First-principles data

When BiFeO3 (R3c) is measured, the ordered moment is 4.11 μB (rhombohedrally distorted perovskite, single crystal, for Fe). Within DFT-PBEsol, rhombohedral BiFeO3 [R3c, no. 161] is found to have a hole effective mass (harmonic mean over directions) of 3.083 m0 and a maximum local spin moment of 3.610 μ_B.

Cr2MoS2Se4 [P3m1, no. 156] was studied in DFT-HSE06, where its calculated smallest valence-to-conduction band gap at the same k-point equals 1.128 eV and its median optical transition energy equals 3.536 eV.

Within DFT-r2SCAN, Sr4PbSnS6 [C2/m, no. 12] is found to have a crystal density of 4.436 g/cm^3, a nearest-neighbor distance averaged over all atoms of 2.987 Å, a unit-cell parameter a of 7.347 Å, a b lattice parameter of 12.77 Å, a c lattice constant of 7.347 Å and a conventional unit cell angle β of 109.3 deg.

Within PET-OMat-S (machine-learned potential), HfCo2Sn [Pm-3m, no. 221] is found to have a bulk modulus of 132 GPa.

Within DFT-PBEsol, WPtGe [Pnma] is found to have a bulk modulus of 248 GPa.

Within DFT-PBEsol, PuGe3 [Pm-3m] (remark: not the ground state) is found to have a mean atomic volume of 18 A^3/atom.

Na2ZnSiSe4 [I-42m, no. 121] was studied in DD-r2SCANH, where its energy at which optical absorption first reaches 10 per micrometre equals 4.334 eV, its reflectance (589 nm) equals 14.10 %, its RI at 589 nm equals 2.203, its optical extinction coefficient at a wavelength of 589 nm equals 0.000, its RI at 193 nm equals 2.401 and its optical extinction coefficient at a wavelength of 193 nm equals 1.276.

Within DFT (LDA), 3R-Ta2CS2 [R-3m] (+3% biaxial strain in the (0001) plane) is found to have a density of electronic states g(E) within roughly 0.2 eV on either side of the Fermi level of 0.300 states/eV per atom.